Calculated properties

When HfTe8 (R-3) is calculated with r2SCAN+rVV10, the bulk modulus is 26 GPa.
We ran HSE06 hybrid DFT on tetragonal Ba3F5LiTe (P4/nmm) and found that its theoretical VBM–CBM gap is 3.49 eV.
When TiAuGa2 (P4/mmm) is calculated with r2SCAN meta-GGA, the crystallographic density Dx is 10.04 g/cc, the ΔE vs. competing phases is -2 meV per atom, the atomisation energy per atom is 3.87 eV/atom and the total DOS at the Fermi energy is 0.46 per eV per atom.
We ran r2SCAN meta-GGA on monoclinic O7TiV2 (C2/c) and found that its energy of the self-trapped electron level below the conduction band edge is 0.75 eV and its self-trapping energy of the electron polaron is 0.22 eV.
When trigonal Ga2N2Ti3 (P-3m1) is calculated with r2SCAN meta-GGA, the bulk modulus is 162 GPa.
When orthorhombic O7Si4Te (Cmc21) is calculated with r2SCAN meta-GGA, the E_form is -2.60 eV/atom.
We ran r2SCAN meta-GGA on the rhombohedral LaMo6Te8(01-12) surface (R-3) and found that its specific surface energy is 0.40 J/m^2.
When the orthorhombic Al2CaO4(021) surface (Pmmn) is calculated with r2SCAN meta-GGA, the specific surface energy is 1.35 J/m^2.
We ran r2SCAN+rVV10 on the monoclinic Li2CO3·H2O(001) surface (C2/c) and found that its ionization energy (IE) calculated with a semilocal XC functional is 6.20 eV and its electron affinity Eea calculated with a semilocal XC functional is 0.79 eV.
We ran r2SCAN meta-GGA on trigonal AlF12LiSn2 (P-31c) and found that its bulk modulus is 32 GPa.
When triclinic Ga2IrNi6Zn3 (P1) is calculated with r2SCAN meta-GGA, the G is 74 GPa and the elastic modulus (E) is 197 GPa.
When cubic N7Sc2Zr6 (Fm-3m) is calculated with r2SCAN meta-GGA, the crystallographic density Dx is 6.41 g/cc, the ΔE vs. competing phases is 6 meV per atom, the atomisation energy per atom is 6.96 eV/atom and the total DOS at the Fermi energy is 0.34 per eV per atom.
We ran r2SCAN+rVV10 on tetragonal LiSn2Te3 (P4/mmm) and found that its G is 18 GPa and its elastic modulus (E) is 47 GPa.
We ran r2SCAN meta-GGA on tetragonal Au2Nb3 (I4/mmm) (no spin) and found that its volume is 17.7 A^3/atom. In the lab, Au2Nb3 (I4/mmm) shows a volume of 17.34 Å³/atom (diffraction).
We ran r2SCAN+rVV10 on Al7RuWSi15O42(O2)3 (P1) and found that its net magnetic moment μ is 0.07 μB/atom.
When orthorhombic AsCu2PS4 (Pmn21) is calculated with r2SCAN meta-GGA, the E_form is -0.17 eV/atom.
When tetragonal Hg8Ir8O27 (P-4m2) is calculated with r2SCAN meta-GGA, the crystallographic density Dx is 11.23 g/cc, the ΔE vs. competing phases is 12 meV per atom, the atomisation energy per atom is 3.90 eV/atom and the total DOS at the Fermi energy is 0.35 per eV per atom.
When hexagonal CuLaZn4 (P-6m2) is calculated with r2SCAN meta-GGA, the net magnetic moment μ is 0.00 μB/atom.
We ran r2SCAN meta-GGA on rhombohedral O3ScTl (R3c) and found that its bulk modulus is 157 GPa.
We ran r2SCAN+rVV10 on TbLu3Br6 (C2/m) (remark: 4f moments left out) and found that its net magnetic moment μ is 0.00 μB/atom.
When Ag2MgI4 (I-4) is calculated with HSE06 hybrid DFT, the theoretical VBM–CBM gap is 3.48 eV.
When monoclinic In2O4Pd (P21/c) is calculated with r2SCAN+rVV10, the volume is 12.3 A^3/atom.
When CdI (P-3m1) (compare: mixture) is calculated with RPBE against the same mixture relaxed again, the energy above the competing-phase mixture (RPBE) is -44 meV per atom.
When cubic O64Sn7TeZr24 (P-43m) is calculated with r2SCAN meta-GGA, the net magnetic moment μ is 0.00 μB/atom.